{"compound": "CeNi2B2C", "space_group": "I4/mmm", "system": "(100) surface, 3.6 Å film", "method": "r2SCAN", "work function Φ [eV]": 4.0}
{"compound": "rhombohedral RuRh (11-20) surface", "space_group": "R-3m", "system": "8.0 Å thick film", "method": "PW91", "work function Φ [eV]": 4.4}
{"compound": "Zr3C2", "space_group": "R-3c", "system": "(0001) surface, 10.7 Å film", "method": "PBEsol", "work function Φ [eV]": 4.4}
{"compound": "orthorhombic RhGe (100) surface", "system": "8.6 Å thick film", "method": "PBE", "work function Φ [eV]": 4.6}
{"compound": "tetragonal IrGa3 (100) surface", "space_group": "P42/mnm", "system": "16.2 Å thick film", "method": "RPBE", "work function Φ [eV]": 4.4}
{"compound": "tetragonal Cr2In (110) surface", "space_group": "I4/mmm", "system": "8.5 Å thick film", "method": "r2SCAN", "work function Φ [eV]": 4.7}
{"compound": "orthorhombic TiPtNiAl3 (010) surface", "space_group": "Amm2", "system": "5.8 Å thick film", "method": "PBEsol", "work function Φ [eV]": 4.5}
{"compound": "VS2", "space_group": "R-3m", "system": "sheet, 2 layers", "method": "PBE+D3(BJ)", "work function Φ [eV]": 5.5}
{"compound": "Pt2Mo-type VNi2 (010) surface", "system": "8.8 Å thick film", "method": "PBE", "work function Φ [eV]": 4.5}
{"compound": "rhombohedral LaNi2Si (11-20) surface", "space_group": "R-3m", "system": "6.0 Å thick film", "method": "LDA", "work function Φ [eV]": 3.8}
{"compound": "NiAs-type ZrTe (11-20) surface", "system": "7.4 Å thick film", "method": "PBEsol", "work function Φ [eV]": 3.8}
{"compound": "oP10-CrB4 (010) surface", "system": "10.9 Å thick film", "method": "LDA", "work function Φ [eV]": 6.2}
{"compound": "alpha-ZrSi (001) surface", "system": "10.6 Å thick film", "method": "r2SCAN", "work function Φ [eV]": 3.9}
{"compound": "FeCoO4", "space_group": "P2/m", "system": "sheet, 1 layer", "method": "LDA", "work function Φ [eV]": 7.8}
{"compound": "ZrSi2-type HfSi2 (001) surface", "system": "9.1 Å thick film", "method": "PBEsol", "work function Φ [eV]": 4.4, "lab value": "HfSi2 (Cmcm): work function 4.51 eV (298 K)"}
{"compound": "hexagonal MoSTe", "space_group": "P63mc", "system": "two-dimensional crystal, 2-layer slab", "method": "r2SCAN", "remark": "doubtful", "work function Φ [eV]": 3.3}
{"compound": "collapsed tetragonal CaFe2As2 (100) surface", "space_group": "I4/mmm", "system": "5.9 Å thick film", "method": "LDA", "remark": "doubtful", "work function Φ [eV]": 4.1, "lab value": "CaFe2As2 (122-type iron arsenide, I4/mmm): work function 2.7 eV ((001) face, photoemission spectroscopy)"}
{"compound": "Janus PtSSe", "space_group": "P3m1", "system": "two-dimensional crystal, 4-layer slab", "method": "PBE+D3(BJ)", "remark": "doubtful", "work function Φ [eV]": 5.6}
{"compound": "hexagonal HfVN2 (11-20) surface", "space_group": "P-6m2", "system": "8.9 Å thick film", "method": "r2SCAN", "work function Φ [eV]": 3.9}
{"compound": "orthorhombic TiNbB2 (100) surface", "space_group": "Pmn21", "system": "4.6 Å thick film", "method": "PBE", "work function Φ [eV]": 3.9}
{"compound": "orthorhombic ZrNiSi2 (100) surface", "space_group": "Pmn21", "system": "7.7 Å thick film", "method": "PBEsol", "work function Φ [eV]": 4.1}
{"compound": "orthorhombic Hf2Al3 (100) surface", "space_group": "Fdd2", "system": "9.5 Å thick film", "method": "LDA", "work function Φ [eV]": 4.2}
{"compound": "orthorhombic PtSi", "space_group": "Pnma", "system": "(100) surface, 13.9 Å film", "method": "r2SCAN", "work function Φ [eV]": 5.1, "lab value": "PtSi (Pnma): work function 5.4 eV (approximate mid-value of reported values)"}
{"compound": "orthorhombic TiPtSi2 (010) surface", "space_group": "Pmc21", "system": "14.0 Å thick film", "method": "PBE", "work function Φ [eV]": 4.8}